DFT results

- Sc2CSb (P63/mmc, #194), (10-10) facet: r2SCAN meta-GGA surface energy 1.09 J/m²
- CuCd(AsO4)(OH) (Pnma, #62): r2SCAN+U net moment 0.00 μB per atom
- NbCoSn half-Heusler: phonons at Γ and the response to a field (r2SCAN) static permittivity, as AMSET was given it 34.2, polar phonon's effective energy 39 meV
- CdBe2Se3 (Fdd2, #43): strained cells' levels (r2SCAN, without spin-orbit coupling) electrons' deformation potential 4.9 eV
- Nb7B4C4 (Immm): r2SCAN meta-GGA ratio of the second-greatest to the greatest of the three principal plasma energies 0.95, share of sunlight that a flat surface absorbs 43 %, transmittance of daylight through a film 200 nm thick 0.00 %, plasmonic quality −ε1/ε2 at 555 nm 0.00, reflectance at 555 nm 58 %, contrast of the reflectance between polarisations at 555 nm 22 points
- ScPt2In2 (P-3m1), (01-12) surface: r2SCAN+rVV10 surface energy 1.47 J/m²
- Sc3TaOs4 (Im-3m): r2SCAN meta-GGA density 13.81 g/cm³, energy above competing phases 26 meV/atom, cohesive energy 7.06 eV/atom, states at Fermi level 0.59 per eV per atom
- YGe3 (Cmcm, #63), (021) facet: DFT (PBEsol) surface energy 1.00 J/m²
- ScGaN2 (Pna21): r2SCAN with independent particles and HSE06's gap, at long wavelengths long-wave birefringence by independent particles 0.011, long-wave refractive index by independent particles 2.33
- inverse perovskite La3InN: r2SCAN meta-GGA volume 27.2 Å³ per atom [experiment: volume = 26.96 Å³/atom (diffraction)]
- Zr3Co3In (Cmcm): linear response in PBEsol electron-phonon coupling λ 0.48
- Ca3Al2O6 (I4/mmm, #139): HSE06 hybrid DFT calculated band gap 4.25 eV